{"compound": "orthorhombic SiAs2Se4", "space_group": "Pccm", "method": "rev-vdW-DF2", "lowest optical vibration at Γ [cm⁻¹]": -29, "highest vibration at Γ, without the longitudinal shift [cm⁻¹]": 483}
{"compound": "BaHfTe3", "space_group": "Pnma", "system": "temperature: 600, bands: hse06, carriers: electrons, doping: 19", "method": "AMSET without the carriers' screening of phonons (r2SCAN's bands fitted to HSE06's, with spin-orbit coupling)", "mobility of electrons at 600 K by AMSET [cm²/(V s)]": 28, "mobility of electrons at 600 K by AMSET along the second-best axis [cm²/(V s)]": 25, "share of polar phonons in the pure crystal's scattering of electrons at 600 K [%]": 98, "rate at which polar phonons scatter electrons in the pure crystal at 600 K [per ps]": 196.1, "mobility with 10¹⁹ electrons per cm³ at 600 K by AMSET [cm²/(V s)]": 27, "conductivity with 10¹⁹ electrons per cm³ at 600 K by AMSET [S/cm]": 44}
{"compound": "W3MoSe8", "space_group": "P-6m2", "method": "r2SCAN+rVV10", "volume [Å³ per atom]": 20.7}
{"compound": "TbCrO4", "space_group": "I41/amd", "method": "r2SCAN+rVV10", "volume [Å³ per atom]": 13.2, "lab value": "volume = 13.48 Å³/atom (diffraction)"}